Computed values

When a neutral vacancy on the Se sublattice (site 1 of 2) in NbWS3Se in P3m1, No. 156 (48-atom cell, from the pure elements) is calculated with DFT-LDA (remark: doubtful: it includes the strain energy of another functional's geometry), the formation energy E_f is 3.43 eV.

When a Ge-for-Te substitution in PtTe in R-3m, No. 166 (1 in 14) is calculated with rev-vdW-DF2, the density of states within about 0.4 eV of the Fermi energy is 0.448 states/eV per atom.

When the (110) face of NaRaIrH6 in F-43m, No. 216 (11.2 Å film) is calculated with DFT (PBEsol), the ionization energy is 4.50 eV.

We ran DFT (r2SCAN) on the (001) surface of MnAu2Sn6 in Immm (21.4 Å film) and found that its density of states within about 0.2 eV of the Fermi energy is 0.433 states/eV per atom, its degree of spin polarisation around E_F is -10.61 % and its maximum atom-resolved spin moment is 3.411 μB.

When As substituting for Se (site 1 of 3) in Sn5TeSe5 in P-1 (1 in 15) is calculated with DFT (r2SCAN) (remark: doubtful: the cells may differ in a second way, such as a distortion that only some of them made, so their differences needn't come from the stated change), the a is 6.193 Å, the b is 7.264 Å, the length of lattice vector c is 8.456 Å and the change in average atomic volume is 2.868 %.

When a sheet of Nb3Br8 in P-3m1 (1 layer) is calculated with rVV10, the calculated VBM–CBM gap is 0.00 eV. When bulk Nb3Br8 (layer-dimerized low-temperature phase, R-3m) is measured, the optical gap is 0.37 eV (single crystal, FTIR transmission spectroscopy).

We ran DFT-LDA on TaMo3Se8 in P-6m2 (remark: doubtful: it includes the strain energy of another functional's geometry) and found that its enthalpy of formation is -0.73 eV/atom.

When the (110) surface of Mg2AuSn in P4/mmm (13.8 Å film) is calculated with DFT (r2SCAN), the surface energy per unit area is 0.71 J/m^2.

When a Ge-for-Al substitution in YAlN2 in P-4m2, No. 115 (1 in 8) is calculated with PET-OMAD-S (machine-learned potential), the substitution energy E_sub is 2.10 eV.

We ran HSE06+D3(BJ) on an In-for-Sn substitution (site 2 of 2) in Zr2Sn3S10 in P-3m1, No. 164 (1 in 9) (remark: doubtful: it includes the strain energy of another functional's geometry) and found that its substitution energy E_sub is 1.22 eV.

When La3Ni2N3Sb2 in I4/mmm is calculated with HSE03, the calculated VBM–CBM gap is 0.00 eV.

When a neutral Ga self-interstitial in Ba4Ga2O in P2_1/m, No. 11 (28-atom cell) is calculated with r2SCAN+SOC, the density of states within about 0.4 eV of the Fermi energy is 0.630 states/eV per atom.

We ran DFT (r2SCAN) on a neutral vacancy on the Ti sublattice in Ti2TaNbCo12 in P4/mmm, No. 123 (32-atom cell) and found that its density of states within about 0.4 eV of the Fermi energy is 0.742 states/eV per atom, its degree of spin polarisation around E_F is -86.83 %, its total magnetic moment per cell is 21.73 μB and its maximum atom-resolved spin moment is 1.419 μB.

We ran hybrid DFT (HSE06) on a neutral vacancy on the As sublattice (next to 1 Ga and 3 In) in In6GaP4As3 in Cm, No. 8 (42-atom cell, from the pure elements) (remark: doubtful: it includes the strain energy of another functional's geometry) and found that its formation energy E_f is 2.94 eV.

We ran DFT (r2SCAN) on a Mn-for-vanadium substitution in trirutile Ta2VO6 (1 in 4) (remark: not the ground state) and found that its total magnetic moment per cell is 14 μB and its maximum atom-resolved spin moment is 4.305 μB.

When the (100) face of Ni7Si3 in C2/m, No. 12 (6.0 Å film) is calculated with DFT (PBEsol), the surface energy per unit area is 2.22 J/m^2.

We ran r2SCAN+SOC on the (001) face of Zr3Se4 in C2/m, No. 12 (11.8 Å film) and found that its electron work function is 4.70 eV.

We ran hybrid DFT (HSE06) on a Si-for-C substitution in TiNb4C4 in I4/m, No. 87 (1 in 16) and found that its density of states within about 0.4 eV of the Fermi energy is 0.317 states/eV per atom.

We ran DFT-LDA on PdPtSn2S8 in P-1, No. 2 and found that its V/N is 19.3 Å³/atom.

When a P-for-Si substitution (next to 2 C) in Si4C in I4_1/amd, No. 141 (1 in 40) is calculated with DFT (r2SCAN), the density of states within about 0.4 eV of the Fermi energy is 0.102 states/eV per atom.

When a Zn-for-Co substitution (site 5 of 5) in Co5Ag3 in P3m1, No. 156 (20% Zn) is calculated with hybrid DFT (HSE06) (remark: doubtful: the cells may be in different spin or electronic states, so their differences needn't come from the stated change), the density of states within about 0.4 eV of the Fermi energy is 0.264 states/eV per atom, the degree of spin polarisation around E_F is -12.40 %, the total magnetic moment per cell is 8.509 μB and the maximum atom-resolved spin moment is 2.309 μB.

We ran DFT (r2SCAN) on LaPdAs in P6_3/mmc, No. 194 and found that its density of states within about 0.2 eV of the Fermi energy is 0.298 states/eV per atom.

We ran DFT (r2SCAN) on KNa2NiO2 in I4/mmm and found that its V/N is 16.1 Å³/atom.

We ran DFT (r2SCAN) on In2PSb in Ima2 and found that its a is 8.806 Å, its b is 8.829 Å and its length of lattice vector c is 12.47 Å.